1. alpha-Li2O: GGA-PBE volume 8.5 Å³/atom; vs experiment: volume 8.23 Å³/atom (diffraction)
2. rock salt GeSe (space group Fm-3m): GGA-PBEsol volume 21.4 Å³/atom; vs experiment: GeSe (Pnma): volume 22.91 Å³/atom (diffraction)
3. PtIr3SiGe3 (space group Pm): LDA volume 15.1 Å³/atom
4. Ti3C2 MXene (space group P63/mmc), at 4 GPa: GFN1-xTB (tight binding) volume 12.0 Å³/atom
5. Na3TiF8 (space group Cmcm): GGA-PBE volume 15.0 Å³/atom
6. P2 Te1 (space group P63/mmc): GGA-PBE volume 26.3 Å³/atom
7. Ag2 Cl6 Sn1 (space group Fm-3m): GGA-PBE volume 26.1 Å³/atom
8. Cd1 O2 Sn1 (space group P4mm), at 1 GPa: r²SCAN+D3(BJ) volume 16.2 Å³/atom
9. TiAl3O6 (space group R3): GGA-PBEsol volume 9.1 Å³/atom
10. Ge1 O4 Sn1 (space group Cmmm), +2% equibiaxial strain in (001): LDA volume 10.7 Å³/atom
11. Cu3 In1 O7 Sr2 (space group Pmmm), at 2 GPa: GGA-PBEsol volume 12.1 Å³/atom
12. La3ScN (space group Pm-3m): GGA-PBEsol volume 26.3 Å³/atom
13. O5 Sb1 Ta1 (space group Cmmm), at 20 GPa: GGA-PBE volume 16.0 Å³/atom
14. CuAu-ordered Ga2PAs: GFN1-xTB (tight binding) volume 23.2 Å³/atom
15. C3 Ge1 Si3 Sn1 (space group Cm), +3% strain applied along the [100] axis: GGA-PBEsol volume 14.1 Å³/atom
16. InGa3N4 (space group P3m1), +0.5% biaxial strain in the (0001) plane: PET-OMAD-S (machine-learned potential) volume 12.5 Å³/atom